- Ta4RuAl11 (C222): MACE-MPA-0 (machine-learned potential) shear modulus (Hill average) 88.49 GPa, Young's modulus (Hill average) 226.9 GPa
- NbV4Si3 (I4/mcm), +2.4% biaxial strain in the (001) plane: r²SCAN strain normal to the (001) plane -1.455 %
- Sb2WO6 (Aea2), +4.5% biaxial strain in the (010) plane: MACE-MPA-0 (machine-learned potential) (remark: doubtful: it relaxed to a cell whose proportions differ from the given one's by over 8%) volume 14.9 Å³/atom; vs experiment: unstrained Sb2WO6 (P-1): volume 14.04 Å³/atom (295 K, diffraction)
- ordered Mg0.5Cd0.5Se (P3m1): PBE+D3(BJ) computed band gap 1.57 eV
- TaMoS4 (P-6m2): SCAN (remark: doubtful: it includes the strain energy of another functional's geometry) formation energy -1.06 eV/atom
- GaAlNAs (Pmm2), +1.8% shear strain between [001] and [100]: LDA density of states within about 0.2 eV of the Fermi level 0.147 states/eV per atom, energy relative to the unstrained cell 1.219 meV/atom, shear stress 1.384 GPa
- NaCO2 (P2_1/c), +1% uniaxial strain along [010], other dimensions held: GGA-PBEsol (remark: without LO-TO splitting) highest zone-center phonon frequency 1640 cm-1; vs experiment: unstrained NaCO2 (P21/c): highest zone-centre phonon 1643 cm⁻¹ (Raman microprobe)
- Sc2InN3 (P-3m1): SevenNet-0 (machine-learned potential) volume 11.9 Å³/atom
- Al2PAs (Cm): GGA-PBEsol formation energy -0.50 eV/atom
- CuPt-ordered In0.5Ga0.5Sb: PET-MAD-S 1.6 (machine-learned potential) volume 32.0 Å³/atom
- Pt3NiGe2Si2 (Pm), +2.4% uniaxial strain along [010]: GGA-PBE lattice constant a 5.595 Å, lattice constant b 3.696 Å, lattice constant c 5.988 Å, density 11.34 g/cm³, mean distance to the nearest neighbour 2.424 Å, shortest distance from Ni to its first shell of neighbours 2.431 Å
- HfZr (P-6m2), -4.5% biaxial strain in the (0001) plane: TPSS computed band gap 0.00 eV